First-principles data

At the r2SCAN meta-GGA level, Mn3Co4Ga (space group I4/mmm) shows an a-axis length of 4.003 Å, a unit-cell parameter c of 11.41 Å, a mass density of 8.538 g/cm³, a mean NN distance of 2.440 Å and a shortest interatomic contact of 2.426 Å.

At the r2SCAN meta-GGA level, a substitutional Zr impurity at the Y site in Y4ScSe4 (space group I4/m) (substituted fraction x = 1/16) shows an a-axis length of 8.814 Å, a unit-cell parameter c of 5.698 Å, an average distance from the impurity site to the 5 nearest atoms of 2.920 Å and a ΔV_atom/V_atom of -0.669 %.

According to r2SCAN+D3(BJ), GaSbSe2Te (space group P3m1) has an a-axis length of 3.927 Å, a unit-cell parameter c of 9.695 Å, a mass density of 6.119 g/cm³, a mean NN distance of 2.749 Å and an avg. distance from Sb to its 6 NNs of 2.943 Å.

According to r2SCAN meta-GGA, Ta2NbWC4 (space group R3m) has an a-axis length of 3.142 Å, a unit-cell parameter c of 30.74 Å, a mass density of 13.02 g/cm³, a mean NN distance of 2.209 Å and a shortest interatomic contact of 2.191 Å.

According to DFT (PBEsol), post-perovskite CaIrO3 has an a-axis length of 3.173 Å, a lattice parameter b of 9.676 Å, a unit-cell parameter c of 7.248 Å, a mass density of 8.365 g/cm³, a mean NN distance of 2.061 Å and a shortest interatomic contact of 1.961 Å. Experimentally, CaIrO3 (Cmcm) has a = 3.135, b = 9.876, c = 7.295 Å (2 K, diffraction, on the paper's own axes).

At the r2SCAN meta-GGA level, Sr3HfFe2O9 (space group P-3m1) shows an a-axis length of 5.544 Å and a unit-cell parameter c of 6.811 Å.

At the r2SCAN meta-GGA level, Ag substituting for Pd (next to 2 Ge and 9 Pd) in Pd5Ge (space group C2/m) (1 in 30) shows an a-axis length of 5.531 Å, a lattice parameter b of 7.738 Å, a unit-cell parameter c of 8.501 Å, an average distance from the impurity site to the 11 nearest atoms of 2.812 Å and a ΔV_atom/V_atom of 0.544 %.

At the r2SCAN meta-GGA level, a substitutional Ge impurity at the Cu site in CaCuO2 (space group P4/mmm) (substituted fraction x = 1/8) shows an a-axis length of 3.865 Å, a unit-cell parameter c of 3.148 Å, an average distance from the impurity site to the 4 nearest atoms of 1.840 Å and a ΔV_atom/V_atom of 1.171 %.